Calculated properties

Task: estimate the GGA-PBEsol result for Ga3CaSr2Ge3H3 (No. 146).
Answer: volume 18.0 Å³/atom

Task: estimate the GGA-PBE result for Al4C2Ge (R3m) (at 1.5 GPa).
Answer: volume 14.4 Å³/atom

Q: What does rev-vdW-DF2 give for Zr3Hf2S7Se3 (No. 156) (-1.5% biaxial strain parallel to (0001))?
A: The volume is 22.5 Å³/atom.

Q: What does r²SCAN+rVV10 give for germanium monoxide (GeO) (No. 129) (under 1.5 GPa pressure)?
A: The volume is 13.2 Å³/atom.

Q: What does PET-OMat-S (machine-learned potential) give for cubic perovskite lead metastannate (No. 221)?
A: The volume is 14.1 Å³/atom.
In the lab, PbSnO3 (Fd-3m) shows a volume of 15.39 Å³/atom (diffraction).

Task: estimate the LAK result for In4Sb3N (No. 215).
Answer: volume 31.0 Å³/atom

Task: estimate the GGA-PBE result for GaIn2As2Sb (No. 107).
Answer: volume 24.4 Å³/atom

Q: What does PBE+U give for Ni4Cr3CaO12 (No. 204)?
A: The volume is 10.0 Å³/atom.